Simulation summary

Q: What does DFT (r2SCAN) give for the barium zirconium lead oxide Ba3ZrPb2O9 (space group P-3m1)?
A: The elastic stiffness c33 is 235.4 GPa and the elastic stiffness c44 is 84.43 GPa.

Task: estimate the MACE-MPA-0 (machine-learned potential) result for ordered Zr0.5Ti0.5Se2 (space group Cmmm).
Answer: volume per atom 25 A^3/atom
Experiment gives Zr0.5Ti0.5Se2 (P2/m) a volume of 23.13 Å³/atom (diffraction).

Task: estimate the PBE+U result for Na2MgNiF7 (space group Imma).
Answer: E_form -2.9 eV atom⁻¹

Task: estimate the DFT (PBE) result for Ta2TiC2Si (space group I4mm).
Answer: density of states within about 0.2 eV of the Fermi energy 0.269 states/eV per atom

Task: estimate the HSE06@PBE result for calcite-type gallium borate (space group R-3c) (under biaxial strain of +3% in the (10-10) plane).
Answer: calculated band gap 5.5 eV

Q: What does DFT (r2SCAN) give for lead telluride (PbTe) (space group Fm-3m) (at 4 GPa)?
A: The shear modulus (VRH average) is 31.29 GPa, the E_Hill is 79.82 GPa, the elastic stiffness c11 is 161.7 GPa, the elastic stiffness c12 is 8.10 GPa and the elastic stiffness c44 is 15.39 GPa.
Measurements on PbTe (Fm-3m) at ambient pressure find a shear modulus of 22.6 GPa and a C11 of 107.2 GPa (302 K, ultrasonic pulse-echo). Measurements on PbTe (cubic, Fm-3m) at ambient pressure find a Young's modulus of 56 GPa (polycrystal, 293 K, isotropic average from single-crystal data). Measurements on PbTe (rock salt, Fm-3m) at ambient pressure find a C44 of 13.22 GPa (300 K). Measurements on PbTe (Fm-3m) at ambient pressure find a C12 of 7 GPa (single crystal, 300 K).

Q: What does DFT (LDA) give for the Sn-Pb compound SnPb7 (space group Pmm2)?
A: The volume per atom is 37 A^3/atom.

Task: estimate the CHGNet 0.3.0 (machine-learned potential) result for the rhenium molybdenum oxide ReMoO6 (space group P4212) (remark: doubtful).
Answer: minimum optical phonon frequency ω_min at the Γ point (imaginary modes negative) -82.17 1/cm

Q: What does DFT (PBEsol) give for a 2D form of hafnium diselenide (HfSe2)?
A: The E_form is -1.3 eV atom⁻¹.

Task: estimate the GFN1-xTB (tight binding) result for CSi5N8 (space group I-4) (uniaxial [001] strain of -1.5%).
Answer: hole conductivity effective mass (directional harmonic mean) 2.377 m_0, total energy per atom referenced to zero strain 1.571 meV/atom and σ (uniaxial, tension positive) -3.579 GPa

Task: estimate the DFT (LDA) result for Na2HCl (space group R-3m) (under biaxial strain of +2% in the (0001) plane).
Answer: total energy per atom referenced to zero strain 2.259 meV/atom and mean in-plane stress σ∥ (positive = tensile) 1.020 GPa

Task: estimate the DFT (PBE) result for the calcium phosphide Ca3P4 (space group Fdd2) (remark: without LO-TO splitting).
Answer: ω_max(Γ) 400 1/cm

Q: What does DFT (PBEsol) give for ordered Ge0.8Si0.2 (space group Imma) (under biaxial strain of -0.75% in the (010) plane)?
A: The unit-cell parameter a is 3.953 Å, the length of lattice vector b is 4.002 Å, the c is 27.93 Å, the crystallographic density Dx is 4.789 g/cm3, the average nearest-neighbor distance ⟨dNN⟩ is 2.421 Å and the minimum first-shell distance around Ge is 2.416 Å.

Q: What does hybrid DFT (HSE06) give for ordered Ga0.5Al0.5N (space group Pmn21)?
A: The calculated band gap is 4.4 eV.

Q: What does PW91 give for Cr2SSe (space group P3m1) (on the lattice of Mn2SSe)?
A: The density of states within about 0.2 eV of the Fermi energy is 0.716 states/eV per atom, the average band velocity magnitude at EF is 2.742 10⁵ m/s, the spin polarization near the Fermi level is 100 % and the maximum site-projected spin moment is 3.471 Bohr magnetons.

Q: What does hybrid DFT (HSE06) give for the silver niobium sulfide Ag3NbS4 (space group P-43m)?
A: The calculated band gap is 2.5 eV.

Q: What does rigid-ion Morse (force field) give for ordered Mg0.75Zn0.25O (space group Cmmm)?
A: The shear modulus (VRH average) is 103.6 GPa, the E_Hill is 259.1 GPa, the E − E(R-3m) is 0.45 meV/atom, the Poisson's ratio νH in the Hill approximation is 0.251, the longitudinal wave velocity of the polycrystalline aggregate is 8.352 km/s and the polycrystalline shear wave velocity is 4.817 km/s.

Task: estimate the hybrid DFT (HSE06) result for a 2D form of ScGe2SbS5 (isotropic in-plane strain of -2%) (remark: doubtful).
Answer: valence band maximum below the vacuum level 6.4 eV

Task: estimate the MACE-MPA-0 (machine-learned potential) result for TaSiC2 (space group R3m).
Answer: shear modulus (VRH average) 54.74 GPa, E_Hill 148.0 GPa, elastic stiffness c11 265.8 GPa, elastic stiffness c12 130.8 GPa, elastic stiffness c13 121.1 GPa and elastic stiffness c33 226.5 GPa

Q: What does MACE-MPA-0 (machine-learned potential) give for Hf3TiCN3 (space group P4mm) (under biaxial strain of -1% in the (110) plane)?
A: The volume per atom is 11 A^3/atom.

Q: What does PBEsol+D3 give for SnSiO4 (space group P21212)?
A: The calculated band gap is 2.5 eV.

Q: What does LDA (VWN) give for the tantalum titanium vanadium carbide Ta2TiVC4 (space group P2/m) (under biaxial strain of +1% in the (001) plane)?
A: The density of states within about 0.2 eV of the Fermi energy is 0.410 states/eV per atom.

Task: estimate the GFN1-xTB (tight binding) result for ordered In0.5Ga0.5P (space group P3m1) (shear strain of +1.5% between the [11-20] and [1-100] directions) (remark: without LO-TO splitting).
Answer: ω_max(Γ) 341 1/cm
In the lab, unstrained In0.5Ga0.5P (alloy, F-43m) shows a highest zone-centre phonon of 372 cm⁻¹ (infrared transmission).

Q: What does PET-OMat-S (machine-learned potential) give for cubic lanthanum aluminate?
A: The volume per atom is 11 A^3/atom.
Experimentally, it has a volume of 11.11 Å³/atom (diffraction).